| Crystal | Symmetry | Case | observed | Theory | Remark | Calculated bandgap energy [eV] |
|---|---|---|---|---|---|---|
| Co2ICl3 | C2, monoclinic | - | - | r²SCAN+U+rVV10 | - | 2.8 |
| Li3P | Fm-3m, cubic | start: r²SCAN | - | GW (G0W0 from r²SCAN) | - | 2.7 |
| SnO2 | C2/m, monoclinic | - | SnO2 (phase not stated): band gap = 3.5 eV (approximate value, undoped n-type) | HSE06 | - | 3.0 |
| Na3Au(CO3)2 | C2/m | - | - | r2SCAN | - | 1.7 |
| MoFeO3 | P-1, triclinic | - | - | r²SCAN+U | - | 1.1 |
| matlockite-type BaClF | P4/nmm, tetragonal | - | - | DD-r²SCANH with spin-orbit coupling | - | 8.6 |
| AuRbI3 | I4/mmm, tetragonal | - | AuRbI3 (distorted double perovskite, monoclinic, C2/m): band gap = 1.11 eV (powder absorption spectroscopy) | HSEsol | - | 1.0 |
| CdPO3F | R-3, rhombohedral | - | - | r²SCAN+rVV10 | - | 3.6 |
| MgCdSiS4 | I-4 | - | - | HSE06 | - | 3.9 |
| AuHo3O6 | P-1, triclinic | - | - | HSE06 | 4f levels left out | 3.6 |
| In2MgS4 | I-4, tetragonal | - | - | DD-RSH-CAM with spin-orbit coupling | - | 3.7 |
| MgC2O4 | P21/c | - | - | PBE | - | 3.6 |
| Ag4PbCu2O8 | I4/mmm | - | - | r2SCAN | - | 0.0 |
| Al2HgTe4 | I-4, tetragonal | - | - | HSE06 | - | 1.9 |
| ZnLi2S2 | P-4m2, tetragonal | - | - | r²SCAN+rVV10 | - | 3.2 |
| HgLuNaF6 | P-3, trigonal | - | - | PBE0 | - | 6.2 |